{"compound": "strontium tungstate", "space_group": "Cmc21", "method": "PBEsol", "V/N [Å³/atom]": 13.3}
{"compound": "Ag3Au3Cu", "space_group": "Imm2", "method": "EAM (force field)", "V/N [Å³/atom]": 16.2}
{"compound": "Ti3SnC", "space_group": "P4/mbm", "method": "r2SCAN", "V/N [Å³/atom]": 15.1}
{"compound": "Ni6ZnCdO14", "space_group": "R3", "method": "PBEsol", "V/N [Å³/atom]": 10.7}
{"compound": "rock salt neptunium antimonide", "method": "PBEsol", "V/N [Å³/atom]": 28.6, "experiment": "volume 30.58 Å³/atom (diffraction)"}
{"compound": "HfTi2Se", "space_group": "Cmcm", "method": "PBEsol", "V/N [Å³/atom]": 16.9}
{"compound": "MgFe4Rh5", "space_group": "P4/mmm", "method": "PBEsol", "V/N [Å³/atom]": 13.4}
{"compound": "FePt4Pd4", "space_group": "I4/mmm", "method": "SevenNet-0 (machine-learned potential)", "V/N [Å³/atom]": 15.1}